Formula & Symmetry & System & Functional & Result & expt. \\
\hline
HgZnSTe & I212121 & - & HSE06 & computed E_g^dir 1.188 eV & - \\
Cd5ZnSSe5 & R3 & - & HSE06 & computed E_g^dir 1.756 eV & - \\
ordered In0.75Ga0.25P0.75As0.25 & Cm & +1.2% (001) biaxial strain & DSH & computed E_g^dir 1.098 eV & - \\
cubic GaN & - & (110) biaxial strain, ε_∥ = +3%, ε_⊥ = 0 & HSE06 & computed E_g^dir 2.437 eV & unstrained GaN (zincblende, F-43m): band gap 3.3 eV (0 K, direct) \\
ordered AgAlS0.5Se1.5 & C2 & - & HSE06 & computed E_g^dir 2.513 eV & - \\
AgAlSe2 & P3m1 & fixed AgAlS2 cell & EV93 & computed E_g^dir 1.913 eV & unstrained AgAlSe2 (I-42d): band gap 2.55 eV \\
pyrite-type RuTe2 & - & P = 2 GPa & HSEsol & computed E_g^dir 0.959 eV & - \\
MgN2Zr & R-3m & P = 15 GPa & sX-LDA & computed E_g^dir 2.785 eV & - \\
PtS2SeSn & C2/m & (010) biaxial strain, ε_∥ = -2.25%, ε_⊥ = 0 & HISS & computed E_g^dir 2.352 eV & - \\
β-Ga2O3 & - & -1.5% (001) biaxial strain & r²SCAN & computed E_g^dir 3.147 eV & unstrained Ga2O3 (β, C2/m): smallest direct gap 4.9 eV (ARPES) \\
AlLiS2 & P-3m1 & - & HSE06 & computed E_g^dir 4.415 eV & - \\
ordered Mg0.5Zn0.5O & P4/mmm & P = 5 GPa & HSE06 & computed E_g^dir 4.799 eV & Mg0.5Zn0.5O (alloy, P63mc): band gap 4.5 eV (film) \\
Na2BiOF5 & I4mm & - & HSE06 & computed E_g^dir 3.804 eV & - \\
KLaO6Ti2 & C2/m & ε_[010] = +2%, uniaxial & HSE06 & computed E_g^dir 5.166 eV & - \\
HfAuIn & F-43m & -1% biaxial strain in the (001) plane & PBE0 & computed E_g^dir 1.752 eV & - \\
Y4InGaN6 & P2/m & - & rev-vdW-DF2 & computed E_g^dir 1.155 eV & - \\
InLaS2 & R-3m & - & HSE06 & computed E_g^dir 2.751 eV; harmonic mean of the directional hole effective masses 0.348 mₑ & - \\
Cd2MgO6W & R3 & +1.5% [0001]/[11-20] shear strain & HSE06 & computed E_g^dir 4.074 eV & - \\
Xe & P6_3/mmc & - & HSE06+D3 & computed E_g^dir 7.382 eV & Xe (Fm-3m): band gap 9.3 eV (exciton series limit in absorption and reflection) \\
Ba4SbICl4 & Cm & - & AM05 & computed E_g^dir 1.699 eV & - \\
Mg2GaBiO6 & R3 & -4.5% biaxial strain in the (10-10) plane & QSGW & computed E_g^dir 4.226 eV & - \\
CsMgSb & P4/nmm & - & HSE12 & computed E_g^dir 1.605 eV & - \\
InAl2N3 & Imm2 & - & HSEsol & computed E_g^dir 2.955 eV & - \\
CdNSY & R-3m & - & LDA & computed E_g^dir 0.655 eV & - \\
O4Sr3V & P2/c & - & PBEsol & computed E_g^dir 1.013 eV & - \\
BC4CuN4 & P-43m & - & GW (G0W0@r2SCAN) & computed E_g^dir 5.284 eV & - \\
CdZn2S2Te & P3m1 & - & PBEsol & computed E_g^dir 0.228 eV & - \\
Ca6Se8Zr & Fm-3m & P = 4 GPa & HSE06 & computed E_g^dir 2.373 eV & - \\
InNaNbTe4Tl & I222 & - & HSE06 & computed E_g^dir 1.549 eV & - \\
ordered In0.5Al0.5P0.5As0.5 & Pmm2 & ε_[001] = -1.5%, uniaxial & M05 & computed E_g^dir 2.514 eV & - \\
Na2PbS2 & P-3m1 & - & mTASK & computed E_g^dir 3.532 eV & - \\
F6Fr2GaNa & Fm-3m & - & HSE06 & computed E_g^dir 7.737 eV & - \\